DFT results

optB88-vdW predicts that LiSbSe2 in Cmme (remark: doubtful: it includes the strain energy of another functional's geometry) has an energy relative to the I41/amd order of 11.09 meV/atom. Stillinger-Weber (force field) predicts that a nanosheet of WMoS4 (uniaxial strain of +3% in the sheet plane, transverse to the shortest primitive vector) has a lowest optical phonon at the zone centre (negative if imaginary) of 138.9 cm⁻¹. PBE+D3(BJ) gives wurtzite cadmium(II) selenide a lowest optical phonon at the zone centre (negative if imaginary) of 27.95 cm⁻¹. PBE+D3(BJ) gives Bi2Te3 (dibismuth tritelluride) in R-3m (under biaxial strain of -0.75% in the (0001) plane) an energy relative to the unstrained cell of 0.891 meV/atom and a mean in-plane stress, positive in tension of -0.504 GPa. LAK gives KLaRu2O6 in I-42m (under biaxial strain of +1.5% in the (001) plane) a density of states within about 0.2 eV of the Fermi level of 0.306 states/eV per atom, a spin polarisation near the Fermi level of -89.63 % and a largest spin moment on one atom of 1.426 μB. DFT (PBEsol) predicts that HgSc2S4 in I-4 (at 2 GPa) has a volume of 24 Å³/atom. HSEsol predicts that SiSn in P6_3mc has a calculated band gap of 0.7 eV. PET-MAD-S 1.6+D3(BJ) (machine-learned potential) gives InSbSTe2 in R3m a formation energy of -0.4 eV/atom. WC gives SiO2 (silicon(IV) oxide) in C222_1 (under biaxial strain of -1% in the (001) plane) a calculated smallest direct gap of 5.834 eV. In experiments on unstrained SiO2 (P42/mnm), the optical gap is 8.75 eV (single crystal, 290 K, optical absorption threshold). vdW-DF-C09 gives Zn3AsSb in Pm-3m (remark: doubtful) a density of states within about 0.2 eV of the Fermi level of 0.859 states/eV per atom. DFT (PBEsol) predicts that MoRuSi in F-43m (at the lattice parameters of MoCoSi) has a lowest optical phonon at the zone centre (negative if imaginary) of 309.9 cm⁻¹. PET-MAD-S 1.6 (machine-learned potential) gives GeGaSbS4 in I-4m2 a lowest optical phonon at the zone centre (negative if imaginary) of -168.1 cm⁻¹. SevenNet-0 (machine-learned potential) predicts that In5P3As2 in I-4m2 has an elastic constant C44 of 26.81 GPa, a Poisson's ratio (Hill average) of 0.298, a Vickers hardness (empirical estimate) of 3.707 GPa, a longitudinal speed of sound in a polycrystal of 4.156 km/s, a transverse speed of sound in a polycrystal of 2.231 km/s and an elastic Debye temperature of 245.7 K. DFT (r2SCAN) gives a nanosheet of GeTe (germanium(II) telluride) (-1% in-plane biaxial strain) an energy relative to the unstrained cell of 1.553 meV/atom and a mean in-plane stress, positive in tension of -0.512 N/m. DFT (PBE) gives a nanosheet of WTe2 (tungsten(IV) telluride) (remark: without LO-TO splitting) a highest zone-center phonon frequency of 233 cm-1. MACE-MPA-0 (machine-learned potential) predicts that Sc4In3YN8 in Pm has a bulk modulus of 172 GPa.